1. Ba2BiTaO6 (#123): r2SCAN volume per atom 15.9 Å³/atom
2. zinc-blende BeS (F-43m): PBEsol+U calculated smallest valence-to-conduction band gap at the same k-point 5.530 eV
3. corundum-type In2O3, biaxially strained by +3.6% in the (0001) plane: LAK (remark: doubtful) hole effective mass (harmonic mean over directions) 2.617 m_e
4. HfZrTi2O8 (#44): MACE-MPA-0 (machine-learned potential) volume per atom 11.8 Å³/atom
5. Zn3P2 (#224): AM05 heat of formation 0.01 eV per atom; vs experiment: Zn3P2 (P42/nmc): formation enthalpy -165.3 kJ/mol, or -0.34271 eV/atom (298 K)
6. CuGa2Al3O8 (#8), [001], [010] shear strain component = +1.12%: PBE (remark: doubtful: the gap is so narrow that the bands may be crossed or inverted) calculated bandgap 0.02 eV
7. ScTaO2 (#58), biaxially strained by +0.5% in the (100) plane: PBEsol calculated bandgap 0.00 eV
8. one-dimensional long-period superstructure PdCu3 (#123): PET-OMat-S (machine-learned potential) volume per atom 12.8 Å³/atom; vs experiment: PdCu3 (P4mm): volume 12.61 Å³/atom (diffraction)
9. VSnS3Se (#156), [11-20], [1-100] shear strain component = +1.2%: r2SCAN net magnetization 0.17 μB/atom
10. Cu3CoN (#160): PBEsol electronic density of states near the Fermi level (within about 0.2 eV) 0.729 states/eV per atom, spin polarization around the Fermi energy -16.03 %, maximum atom-resolved spin moment 0.449 μ_B
11. HfWO5 (#31): WC heat of formation -2.73 eV per atom
12. ordered Mg0.2Zn0.8O (#8), biaxially strained by -1% in the (100) plane: PBE longest O–X distance (X = first-shell neighbor) 2.006 Å, strain perpendicular to the (100) plane 1.050 %